First-principles data

HSEsol gives Ag8 Br48 Cs16 In1 Sc7 (Fm-3m, no. 225) a density of 4.65 g/cm³ and an energy above competing phases of 4 meV/atom.
DFT (r2SCAN) predicts that boron in an interstitial position (B_{i}) in Ge1 Si3 (P-4m2, no. 115) has a binding energy of one added B atom of -3.76 eV, a volume that one added B atom takes up of 12.8 Å³ and a change of the cell's net moment with one B atom added of 0.67 μB.
r²SCAN+D4 predicts that smirnite (Bi2O2(TeO3)) has a volume of 16.4 Å³/atom. When it is measured, the volume is 16.48 Å³/atom (diffraction).
DFT (r2SCAN) gives Ir3 Mg1 (Imm2, no. 44) a net magnetic moment of 0.00 μB/atom.
r²SCANh predicts that Ge23RuO48 (C2) has a volume of 13.6 Å³/atom.
DFT (r2SCAN) predicts that F4 Na1 Sm1 (P1, no. 1) has a depth of the self-trapped hole's level of 4.60 eV, a hole self-trapping energy of 1.88 eV and a hole hopping barrier of 0.391 eV.
DFT (r2SCAN) gives CaPt5 (P6/mmm) a shear modulus of 78 GPa and a Young's modulus of 206 GPa.
r²SCAN+D4 gives δ-GaSe a net magnetic moment of 0.00 μB/atom.
DFT (r2SCAN) predicts that K2GeOS2 (Cmc21) has a flatness of the equilibrium shape of 1.539, a share of the equilibrium shape on its main form of face of 41 %, a mean surface energy of the equilibrium shape of 0.20 J/m² and a formation energy of a 5 nm particle of -1.316 eV per atom.
DFT (r2SCAN) predicts that the (102) surface of DyPd4Si3 (P4/mmm) has an adsorption energy of whole CH4 in r2SCAN of -0.22 eV.
DFT (r2SCAN) gives Ir1 Zn1 Zr2 (Fm-3m, no. 225) a formation energy of -0.56 eV/atom.
DFT (r2SCAN) gives LaCuGe2 (Cmcm) a bulk modulus of 88 GPa.
DFT (r2SCAN) predicts that a neutral missing oxygen atom (v_{O}) in Nb1 O1 (Pm-3m, no. 221) has a change of the net moment by a vacancy of 0.00 μB.
DFT (r2SCAN) gives the (110) surface of Ca2 N2 Pb1 (P42/mbc, no. 135) a work function of 3.33 eV.
hybrid DFT (HSE06) gives a neutral missing oxygen atom (v_{O}) in Al2 Ge2 O7 (C2/c, no. 15) (O-rich) a formation energy of 3.51 eV.
hybrid DFT (HSE06) predicts that As2 Ge2 Te5 (P-3m1, no. 164) has a theoretical least direct gap of 0.59 eV and a theoretical band gap with spin-orbit coupling of 0.34 eV.
DFT (PBEsol) gives In1 S2 Ta1 (P-6m2, no. 187) a volume of 20.2 Å³/atom.
DFT (r2SCAN) predicts that α-quartz SiO2 (P3221) has a net magnetic moment of 0.00 μB/atom.
hybrid DFT (HSE06) gives Al3 Cu1 P2 Se2 (P-4m2, no. 115) a complexity factor of the holes in HSE06 of 1.3, a hole mass in HSE06, in the lightest direction of 0.89 mₑ, a hole mass in HSE06, in the heaviest direction of 1.81 mₑ, a least vertical distance from the holes' band to the next, near its edge, in HSE06 of 0.04 eV, an assured complexity factor of the holes in HSE06 of 1.3 and an assured density-of-states mass of the holes in HSE06 of 1.26 mₑ.
DFT (r2SCAN) predicts that Pd1 V3 (Fm-3m, no. 225) has a formation energy of -0.02 eV/atom.
r²SCAN+rVV10 gives TiCu6Zn (C2/m) a net magnetic moment of 0.00 μB/atom.
the study of doping limits (r²SCAN, against HSE06's band edges) gives anhydrite II (CaSO4) a n-type doping limit below the conduction-band bottom of 2.52 eV and a p-type doping limit above the valence-band top of 0.48 eV.
DFT (r2SCAN) predicts that interstitial carbon (C_{i}) in Al1 C2 Nb3 (P63/mmc, no. 194) has a binding energy of one added C atom of -1.25 eV, a volume that one added C atom takes up of 6.1 Å³ and a change of the cell's net moment with one C atom added of 0.00 μB.
the study of doping limits (r²SCAN, against HSE06's band edges) gives hexagonal antiperovskite Ba3SbN (P63/mmc) a n-type doping limit below the conduction-band bottom of -0.30 eV and a p-type doping limit above the valence-band top of 0.28 eV.
DFT (r2SCAN) predicts that Ta2NbPd3 (Pmma) has a shear modulus of 83 GPa and a Young's modulus of 220 GPa.
DFT (r2SCAN) gives Hf1 Ho2 Pt9 (P4/mmm, no. 123) a density of 18.82 g/cm³, an energy above competing phases of 1 meV/atom and a states at Fermi level of 0.51 per eV per atom.
r²SCAN+rVV10 predicts that pyrite-type OsS2 has a formation energy of -0.53 eV/atom. Experiment gives it a formation enthalpy of -34.9 kcal/mol, or -0.504 eV/atom (298 K).
hybrid DFT (HSE06) predicts that FeGa3 (P42/mnm) has a theoretical least direct gap of 1.54 eV.
a hydrogen-like model (on r²SCAN+rVV10's band mass) gives magnesium in an interstitial position (Mg_{i}) in Bi4 Se7 Si1 (P-3m1, no. 164) (remark: a hydrogen-like estimate) a defect's donor level, below the conduction-band bottom of 0.00 eV and a defect's deepest level, from the nearer band edge of 0.00 eV.
DFT (r2SCAN) gives Y3Co4 (Immm) a volume of 19.3 Å³/atom.
RPBE gives the (110) surface of TlSe-type InGaSe2 (remark: perhaps lowered by a distortion) a surface energy of 0.31 J/m2.
GW (G₀W₀@r²SCAN) predicts that Al1 As8 In7 (F-43m, no. 216) (start: r²SCAN) has a theoretical band gap of 0.69 eV.